Crystal, Symmetry, System, lab value, Method, Remark, Result
AsCs2Te3, P21/c, "neutral As vacancy, supercell of 24 atoms", -, evGW0@r2SCAN, doubtful, theoretical max. energy gap near E_F 1.231 eV
fergusonite-type CaMoO4, -, -, "CaMoO4 (tetragonal scheelite, I41/a): band gap = 4.5 eV (single crystal, optical absorption)", HISS, -, theoretical max. energy gap near E_F 5.896 eV; theoretical highest occupied to lowest unoccupied eigenvalue gap 5.896 eV
Al2Cu2S3Te, C2, "Sb replacing Te, 1/4 substitution", -, M05, "doubtful: the run may have ended in a false, metastable or unconverged electronic or spin state", theoretical max. energy gap near E_F 1.419 eV; theoretical highest occupied to lowest unoccupied eigenvalue gap 0.000 eV; max. atomic spin moment m_s 0.339 μ_B
Hf2O8SiTi, I-4m2, -, -, AM05, -, theoretical max. energy gap near E_F 3.684 eV; theoretical highest occupied to lowest unoccupied eigenvalue gap 3.684 eV
CdO8Zn7, Pmm2, -, -, CAM-B3LYP, -, theoretical max. energy gap near E_F 5.204 eV; theoretical highest occupied to lowest unoccupied eigenvalue gap 5.204 eV
CdMgO3Zn, C2/m, "In replacing Cd, x_In = 25%", -, HSE06, -, theoretical max. energy gap near E_F 1.497 eV; theoretical highest occupied to lowest unoccupied eigenvalue gap 0.000 eV
In2S4Zn, -, freestanding sheet, -, HSE12s, doubtful, theoretical max. energy gap near E_F 0.325 eV
MgCrP2O7, C2, "As substituting for P, 25% As", -, B3LYP, -, theoretical max. energy gap near E_F 3.830 eV; theoretical highest occupied to lowest unoccupied eigenvalue gap 3.830 eV; M_tot per cell 8 μ_B; max. atomic spin moment m_s 3.373 μ_B
CuPt2S4, P2/m, -, -, HSEsol, -, theoretical max. energy gap near E_F 0.905 eV; theoretical highest occupied to lowest unoccupied eigenvalue gap 0.905 eV
Al4MgO8Zn, R3m, -, -, PBEsol, -, theoretical max. energy gap near E_F 3.230 eV; theoretical highest occupied to lowest unoccupied eigenvalue gap 3.230 eV
K4O12Zr5, P-3m1, -, -, HISS, -, theoretical max. energy gap near E_F 5.386 eV; theoretical highest occupied to lowest unoccupied eigenvalue gap 5.386 eV
As3In8P5, P3m1, -, -, HSE06, -, theoretical max. energy gap near E_F 0.956 eV; theoretical highest occupied to lowest unoccupied eigenvalue gap 0.956 eV
BaBrCaSb, R-3m, -, -, HSE06, -, theoretical max. energy gap near E_F 2.599 eV; theoretical highest occupied to lowest unoccupied eigenvalue gap 2.599 eV
RbLiAg2Br4, I222, "Cd substituting for Ag, 1 in 8", -, HSE06, -, theoretical max. energy gap near E_F 1.472 eV; theoretical highest occupied to lowest unoccupied eigenvalue gap 0.628 eV; M_tot per cell 1 μ_B; max. atomic spin moment m_s 0.317 μ_B
HgSe2Zn, P-4m2, -, -, HSE06, -, theoretical max. energy gap near E_F 0.870 eV; theoretical highest occupied to lowest unoccupied eigenvalue gap 0.870 eV
chalcopyrite BCuS2, -, -, "optical gap = 3.61 eV (at an unstated temperature, by diffuse reflectance, on a powder)", MGGAC, -, theoretical max. energy gap near E_F 2.183 eV; theoretical highest occupied to lowest unoccupied eigenvalue gap 2.183 eV
wurtzite AsIn, -, -, "AsIn (wurtzite, P63mc): band gap = 0.48 eV (nanostructure, 10 K, polarized photocurrent spectroscopy)", HSE06, doubtful, theoretical max. energy gap near E_F 0.396 eV; theoretical highest occupied to lowest unoccupied eigenvalue gap 0.396 eV
ramsdellite-type O2Ti, -, "Ca replacing Ti, x_Ca = 6.25%", undoped O2Ti (phase not stated): band gap = 3.05 eV (above 800 K), HSE06, -, theoretical max. energy gap near E_F 3.343 eV; theoretical highest occupied to lowest unoccupied eigenvalue gap 0.161 eV; max. atomic spin moment m_s 0.353 μ_B
Ge3SeSnTe3, Cm, "Bi replacing Ge (site 3 of 3), 1/18 substitution", -, vdW-DF2, -, theoretical max. energy gap near E_F 0.325 eV; theoretical highest occupied to lowest unoccupied eigenvalue gap 0.000 eV
BaCu2O2, I41/amd, "Pb replacing Cu, 1/12 substitution", -, r2SCAN+rVV10, -, theoretical max. energy gap near E_F 0.312 eV; theoretical highest occupied to lowest unoccupied eigenvalue gap 0.000 eV
In2SeTe, P-3m1, "neutral In self-interstitial, supercell of 32 atoms", -, HSE06+D3(BJ), -, theoretical max. energy gap near E_F 0.849 eV; theoretical highest occupied to lowest unoccupied eigenvalue gap 0.000 eV
AsClSe, C2/m, -, -, DD-r2SCANH, -, theoretical max. energy gap near E_F 1.701 eV; theoretical highest occupied to lowest unoccupied eigenvalue gap 1.701 eV
wolframite-type GaO4Ta, P2/c, "Ir replacing Ga, x_Ir = 12.5%", "undoped GaO4Ta (P2/c): band gap = 4.61 eV (powder, diffuse reflectance)", HSE06, -, theoretical max. energy gap near E_F 3.327 eV; theoretical highest occupied to lowest unoccupied eigenvalue gap 3.327 eV
Al4CdP4Se, R3m, -, -, HISS, -, theoretical max. energy gap near E_F 2.580 eV; theoretical highest occupied to lowest unoccupied eigenvalue gap 2.580 eV